First-principles data

Compound, Space group, Case, Theory, Remark, Result, measured
MgTiZn2, Fm-3m, "(110) surface, 6.7 Å film", HSE12, doubtful: it includes the strain energy of another functional's geometry, surface energy 1.26 J/m², -
Mg4IrPdIn2, P-6m2, "(11-20) surface, 6.9 Å thick", PBEsol, doubtful, electronic DOS in a window of about ±0.2 eV centered on the Fermi energy 0.604 states/eV per atom, -
RhCu5, P4/mmm, "(101) surface, 10.0 Å thick", r2SCAN, -, surface energy 1.84 J/m², -
NbW6Mo, P4/mmm, "neutral vacant tungsten site (site 3 of 3), 32 atoms per supercell, pure elements as reference", HSE06, doubtful: it includes the strain energy of another functional's geometry, formation enthalpy 4.45 eV, -
CoPS (cobalt phosphosulphide), Pmn2_1, "(010) surface, 13.1 Å thick", mBEEF, -, work function φ 5.36 eV, -
Mo3GeSi5, Imm2, "(110) surface, 12.2 Å thick", HSE06, -, electronic DOS in a window of about ±0.2 eV centered on the Fermi energy 0.129 states/eV per atom, -
BaNi2Al9, P6/mmm, "zinc on the aluminum site (2-fold site), substituted fraction x = 1/18", PBEsol, -, energy of substitution 0.03 eV, -
MgSc2Au2, P4/mbm, "(100) surface, 7.6 Å film", BLYP, -, work function φ 2.80 eV, -
MnC2N2S2, P-1, "neutral nitrogen-on-carbon antisite, 28-atom supercell", r2SCAN+rVV10, -, mean outward relaxation of the nearest neighbours around the defect 0.151 Å; largest displacement of a host atom 0.516 Å, -
δ-titanium(II) hydride, -, "(111) surface, 10.1 Å thick", LDA, "doubtful: the average over energy may be far from the value at the Fermi level itself, and can even change the other way", electronic DOS in a window of about ±0.2 eV centered on the Fermi energy 0.741 states/eV per atom, -
hexagonal rubidium hexafluorogermanate, P6_3mc, "barium on the rubidium site (site 1 of 2), substituted fraction x = 1/8", PBEsol, doubtful: the cell isn't fully relaxed, energy of substitution -0.53 eV, -
Ga2Al3N5, I-4m2, -, HSE06, -, calculated widest DOS gap near the Fermi level EF 4.253 eV; calculated E_LUMO − E_HOMO 4.253 eV, "Al0.6Ga0.4N (alloy, wurtzite, P63mc): band gap = 4.72 eV (film, 295 K, optical transmission)"
LaIr2Ga2, I4/mmm, "neutral vacant gallium site, 25 atoms per supercell, pure elements as reference", r2SCAN+SOC, doubtful: it includes the strain energy of another functional's geometry, formation enthalpy 2.98 eV, -
NbWSe2Te2, Cm, "Bi substituting for Se (site 1 of 4), 12.5% Bi", rev-vdW-DF2, "doubtful: the cells may differ in a second way, such as a distortion that only some of them made, so their differences needn't come from the stated change", electronic DOS in a window of about ±0.4 eV centered on the Fermi energy 0.527 states/eV per atom, -
Y8IrZn2, C2/m, "(110) surface, 9.6 Å thick", HSE06, -, work function φ 3.08 eV, -
La3Ag2Zn, P4/mmm, "(110) surface, 10.6 Å film", HSE06, -, electronic DOS in a window of about ±0.2 eV centered on the Fermi energy 0.829 states/eV per atom, -
Ga7As2Sb5, Cm, "germanium on the antimony site (site 5 of 5), substituted fraction x = 1/15", r2SCAN, -, lattice constant a 7.334 Å; unit cell dimension b 4.232 Å; cell length c 24.28 Å; mean dopant-site bond length (CN = 4) 2.444 Å; atomic volume change ΔΩ/Ω0 -1.223 %, -
Cs3YF6, P-1, "oxygen on the fluorine site (site 1 of 3), substituted fraction x = 1/18", SevenNet-l3i5 (machine-learned potential), -, energy of substitution 4.33 eV, -
Ca3Lu4O9, R3, -, PBEsol, -, static dielectric constant κ 17.3, -
YAu2In, -, "(110) slab, about 7 Å thick, with copper in place of the outermost gold", r2SCAN, -, electronic DOS in a window of about ±0.2 eV centered on the Fermi energy 0.527 states/eV per atom, -
Hf2ZrS4Se2, Cm, -, MGGAC, -, hole effective mass (harmonic mean over directions) 0.388 m_0, -
PdAuSnBi, P3m1, "(11-20) surface, 8.6 Å thick", PBEsol, -, work function φ 4.47 eV, -
ordered Fe2Ga0.5Al2.5, P4/mmm, "lithium on the gallium site, substituted fraction x = 1/4", PBEsol, -, electronic DOS in a window of about ±0.4 eV centered on the Fermi energy 0.898 states/eV per atom; spin polarisation of the electronic states near the Fermi level -35.68 %; largest single-site spin moment (m_max) 0.872 Bohr magnetons, -
CsUO3Cl, P21/m, -, MACE-MPA-0 (machine-learned potential), -, E_f -2.88 eV/atom, -
Cd3O2Cl2, P2_1/c, -, HSE06, -, calculated minimum direct band gap 2.796 eV, -
Ti3C2N, C2/m, "zirconium on the titanium site (site 2 of 2), substituted fraction x = 1/15", MACE-MPA-0 (machine-learned potential), -, energy of substitution 0.60 eV, -
Mg3RhPt2, P-3m1, "neutral vacant platinum site (site 2 of 3), 48 atoms per supercell, pure elements as reference", OFR2, doubtful: it includes the strain energy of another functional's geometry, formation enthalpy 1.77 eV, -
Ag2SbTe2Se, Cm, "neutral vacant selenium site, 36-atom supercell", r2SCAN, "doubtful: the average over energy may be far from the value at the Fermi level itself, and can even change the other way", electronic DOS in a window of about ±0.4 eV centered on the Fermi energy 0.491 states/eV per atom, -
Ti3CuZn2, P4/mmm, -, r2SCAN, -, E_f -0.16 eV/atom, -
BaLaTi2O5, P4/mmm, "calcium on the barium site, substituted fraction x = 1/4", r2SCAN+D3(BJ)+SOC, -, energy of substitution 0.54 eV, -
CsLi2YBr6, P1, "cadmium on the lithium site (site 2 of 2), substituted fraction x = 1/6", r2SCAN, -, net spin magnetic moment per cell 1 Bohr magnetons; largest single-site spin moment (m_max) 0.400 Bohr magnetons, -
beta-NaFeO2-type magnesium tin nitride, -, "(100) surface, 8.9 Å thick", LDA, doubtful: it includes the strain energy of another functional's geometry, surface energy 1.88 J/m², -